Computed values

We ran PBE on a sheet of VSnSe4 (remark: doubtful) and found that its spin polarization around the Fermi energy is 56.27 % and its largest local spin magnetic moment μ_spin is 0.931 μ_B.

We ran PBEsol on Co5Fe3 (space group No. 38) (remark: doubtful) and found that its spin polarization around the Fermi energy is -49.69 %.

We ran r2SCAN on Co3Cu3Ni4 (space group No. 156) (+2% biaxial strain in the (0001) plane) (remark: doubtful) and found that its spin polarization around the Fermi energy is -59.84 %.

When Al2CoCu (space group No. 123) (on the lattice of TiCoAl2) is calculated with PBE (remark: doubtful), the spin polarization around the Fermi energy is -2.08 % and the largest local spin magnetic moment μ_spin is 0.242 μ_B.

We ran r2SCAN on CeC3O6H3 (space group No. 160) and found that its spin polarization around the Fermi energy is 100 % and its largest local spin magnetic moment μ_spin is 0.963 μ_B.

We ran PBE+U on CuGe2O6Zn (space group No. 146) (on the lattice of CuZnSn2O6) and found that its spin polarization around the Fermi energy is -96.95 %.

We ran PBEsol on triiron boride (Fe3B) (space group No. 63) and found that its spin polarization around the Fermi energy is -3.04 % and its largest local spin magnetic moment μ_spin is 2.149 μ_B.

We ran LDA on YBaCuFeO5 (space group P4mm) (+3% uniaxial strain along [001]) and found that its spin polarization around the Fermi energy is -25.37 %, its largest local spin magnetic moment μ_spin is 3.233 μ_B, its total energy per atom referenced to zero strain is 2.968 meV atom⁻¹ and its tension-positive uniaxial stress is 2.838 GPa.

When Al2Ce2GeSi (space group No. 44) (+2% uniaxial strain along [001], other dimensions held) is calculated with PBE, the spin polarization around the Fermi energy is 79.31 %, the largest local spin magnetic moment μ_spin is 0.728 μ_B, the total energy per atom referenced to zero strain is 4.117 meV atom⁻¹ and the tension-positive uniaxial stress is 2.927 GPa.

When MnPtSb (space group No. 129) is calculated with PBEsol, the spin polarization around the Fermi energy is 22.52 %, the largest local spin magnetic moment μ_spin is 3.639 μ_B and the energy relative to the ordered F-43m structure is 243.9 meV atom⁻¹. In the lab, MnPtSb (F-43m) shows an ordered moment of 4.02 μB (for Mn, XMCD sum rules).

We ran PBE on MoS4V (space group No. 187) (on the lattice of MoVSe4) and found that its spin polarization around the Fermi energy is -52.59 % and its largest local spin magnetic moment μ_spin is 0.845 μ_B.

We ran PBE on Hf2S10V2Zr (space group No. 160) (remark: doubtful) and found that its spin polarization around the Fermi energy is 58.47 %.

We ran PBE on Co3Fe4 (space group No. 146) (at 10 GPa) and found that its spin polarization around the Fermi energy is 18.79 %.

We ran PBE on B2 CoTi (space group No. 221) (remark: doubtful) and found that its spin polarization around the Fermi energy is 36.29 %.

When Ca2O6RuTi (space group No. 25) is calculated with PBE (remark: doubtful), the spin polarization around the Fermi energy is 23.84 % and the largest local spin magnetic moment μ_spin is 0.359 μ_B.

When FeNi4Pt3 (space group No. 139) is calculated with PBEsol (remark: doubtful), the spin polarization around the Fermi energy is -56.28 %.

We ran PBE on bcc iridium and found that its spin polarization around the Fermi energy is -20.34 %, its largest local spin magnetic moment μ_spin is 0.549 μ_B and its energy relative to the face-centred cubic (fcc) structure is 626.2 meV atom⁻¹.

When Ba3O9TaTi2 (space group No. 123) is calculated with PBE (remark: doubtful), the spin polarization around the Fermi energy is 17.59 %.

When AgCs2F6Ti (space group No. 225) is calculated with r2SCAN+rVV10, the spin polarization around the Fermi energy is 99.92 % and the largest local spin magnetic moment μ_spin is 0.908 μ_B.

When Co3Mn2Ni3 (space group No. 115) is calculated with PBE (remark: doubtful), the spin polarization around the Fermi energy is 12.92 %.

When AlO3V (space group No. 148) (-1.5% biaxial strain in the (0001) plane) is calculated with optB86b-vdW, the spin polarization around the Fermi energy is 96.22 % and the largest local spin magnetic moment μ_spin is 1.781 μ_B.

We ran PBEsol on strontium nickel tungstate (Sr2NiWO6) (space group No. 127) and found that its spin polarization around the Fermi energy is -44.17 %, its largest local spin magnetic moment μ_spin is 0.704 μ_B and its energy relative to the ordered I4/m structure is 81.40 meV atom⁻¹. Experiment gives Sr2NiWO6 (I4/m) an ordered moment of 1.9 μB (for Ni, give or take 0.2, at 1.5 K, by neutron diffraction, on a powder).

When S7SeVW3 (space group No. 156) (on the lattice of NbW3S7Se) is calculated with LDA (remark: doubtful: the smearing may have much effect on the result), the spin polarization around the Fermi energy is -1.69 % and the largest local spin magnetic moment μ_spin is 0.225 μ_B.

We ran MS2 on TaVS8 (space group P422) (on the lattice of TaNbS8) and found that its spin polarization around the Fermi energy is 18.26 %.

We ran PBE on Ba2TiRuO6 (space group Fm-3m) (started as I4/m) (remark: doubtful) and found that its spin polarization around the Fermi energy is -99.92 % and its largest local spin magnetic moment μ_spin is 1.351 μ_B.

We ran PBEsol on Cr2Ni3Zn (space group No. 123) and found that its spin polarization around the Fermi energy is 3.98 %.

When S6Sn2V (space group No. 164) is calculated with r2SCAN, the spin polarization around the Fermi energy is 94.73 % and the largest local spin magnetic moment μ_spin is 1.384 μ_B.

When Hf2N5Nb2V (space group No. 139) is calculated with PW91, the spin polarization around the Fermi energy is 17.79 % and the largest local spin magnetic moment μ_spin is 1.296 μ_B.

When Bi2FeO6Ru (space group No. 146) (+2% biaxial strain in the (0001) plane) is calculated with PBEsol, the spin polarization around the Fermi energy is 18.99 %, the largest local spin magnetic moment μ_spin is 3.609 μ_B, the total energy per atom referenced to zero strain is 7.175 meV atom⁻¹ and the mean in-plane stress σ_∥ (positive = tensile) is 4.964 GPa.

We ran AM05 on MnMoN2 (space group No. 194) (remark: doubtful) and found that its spin polarization around the Fermi energy is -7.03 %.

We ran PBEsol on Co2Li3NiO6 (space group No. 12) (-0.8% biaxial strain in the (001) plane) and found that its spin polarization around the Fermi energy is 39.45 %, its largest local spin magnetic moment μ_spin is 0.815 μ_B, its total energy per atom referenced to zero strain is 1.033 meV atom⁻¹ and its mean in-plane stress σ_∥ (positive = tensile) is -2.263 GPa.

When MoCoSi (space group F-43m) (on the lattice of HfCoSi) is calculated with revPBE (remark: doubtful), the spin polarization around the Fermi energy is 68.30 %.